Simulation summary

r2SCAN+D4 run on hexagonal Ba₂CuAu (space group P6₃/mmc, no. 194), ε_[1-100] = +1.5%, uniaxial finished: volume per atom = 38 Å^3/atom
r²SCAN run on tetragonal Ir₂Pt (space group I4/mmm, no. 139) finished: volume per atom = 15 Å^3/atom
SOGGA run on Sc2AgGa3 (space group P3m1) finished: volume per atom = 18 Å^3/atom
HSE06 run on VIr3 (space group Pm-3m) finished: volume per atom = 14 Å^3/atom; vs lab value: volume = 13.85 Å³/atom (diffraction)
MACE-MPA-0 (machine-learned potential) run on monoclinic Sr₂WO₅ (space group C2/c, no. 15) finished: volume per atom = 15 Å^3/atom
r²SCAN run on orthorhombic BaO₂ (space group Cmcm, no. 63) finished: volume per atom = 21 Å^3/atom; vs lab value: BaO2 (I4/mmm): volume = 16.33 Å³/atom (diffraction)
PBEsol run on monoclinic BaSr₅SSe₃Te₂ (space group Cm, no. 8) finished: volume per atom = 32 Å^3/atom
MS0 run on orthorhombic WNbCSi (space group Pmm2, no. 25) finished: volume per atom = 13 Å^3/atom
PBEsol run on hexagonal NbAl₃ (space group P6₃/mmc, no. 194) finished: volume per atom = 16 Å^3/atom
optB86b-vdW run on hexagonal Ti₂S (space group P6₃/mmc, no. 194) finished: volume per atom = 16 Å^3/atom; vs lab value: Ti2S (Pnnm): volume = 14.72 Å³/atom (diffraction)
WC run on cubic TaNiCuAl (space group F-43m, no. 216) finished: volume per atom = 13 Å^3/atom
r²SCAN run on tetragonal Pt₃RhCu₂Al₆ (space group I4mm, no. 107), under biaxial strain of +1% in the (001) plane finished: volume per atom = 14 Å^3/atom
PBEsol run on La4Se3SPo2 (space group Cm) finished: volume per atom = 32 Å^3/atom
HISS+SOC run on monoclinic MgZn₄Se₂STe₂ (space group Cm, no. 8) finished: volume per atom = 25 Å^3/atom
HSE06 run on orthorhombic InAl₂B₂N₅ (space group Imm2, no. 44) finished: volume per atom = 9 Å^3/atom
BEEF-vdW run on LiO8 (space group Cm) finished: volume per atom = 12 Å^3/atom
r²SCAN run on tetragonal SrPdAs (space group I4₁md, no. 109) finished: volume per atom = 23 Å^3/atom
r2SCAN+SOC run on trigonal PtTe₂ (space group P-3m1, no. 164) finished: volume per atom = 26 Å^3/atom; vs lab value: volume = 24.43 Å³/atom (diffraction)
PBEsol run on RbPbSbCl6 (space group P312) finished: volume per atom = 35 Å^3/atom
LDA run on tetragonal ScHf₂Cu₃ (space group P4/mmm, no. 123) finished: volume per atom = 16 Å^3/atom
PBEsol run on trigonal Mo₄Si₂CN (space group P-3m1, no. 164) finished: volume per atom = 12 Å^3/atom
PBEsol run on double perovskite Ba2ScTaO6 (space group Fm-3m) finished: volume per atom = 14 Å^3/atom
LDA run on Ti3Mo2 (space group R-3m) finished: volume per atom = 15 Å^3/atom
r²SCAN run on tetragonal Hg₂SnSiAs₄ (space group I-4, no. 82) finished: volume per atom = 26 Å^3/atom
sX-LDA run on tetragonal PbCl₄ (space group I-42m, no. 121), at p = 6 GPa finished: volume per atom = 23 Å^3/atom; vs lab value: PbCl4 (C2/c) at ambient pressure: volume = 30.40 Å³/atom (150 K, diffraction)
PBEsol run on orthorhombic Li₂SnO₃ (space group Cmmm, no. 65) finished: volume per atom = 10 Å^3/atom
optB88-vdW run on orthorhombic Ge₂Si (space group Imm2, no. 44) finished: volume per atom = 23 Å^3/atom
PBEsol run on orthorhombic RbBeCl₃ (space group Cmc2₁, no. 36), ε_[001] = +1.6%, uniaxial finished: volume per atom = 27 Å^3/atom
r2SCAN+D3(BJ) run on monoclinic In₂Ga₂SSe₃ (space group Pm, no. 6), under biaxial strain of -1% in the (001) plane finished: volume per atom = 26 Å^3/atom
PBEsol run on monoclinic Cd₄TaNbN₆ (space group C2, no. 5) finished: volume per atom = 15 Å^3/atom
r2SCAN+rVV10 run on trigonal GeS (space group P3m1, no. 156), under biaxial strain of +1% in the (0001) plane finished: volume per atom = 24 Å^3/atom; vs lab value: unstrained GeS (Pnma): volume = 20.48 Å³/atom (diffraction)
rVV10 run on tetragonal NiRuAl₂ (space group I-4m2, no. 119) finished: volume per atom = 13 Å^3/atom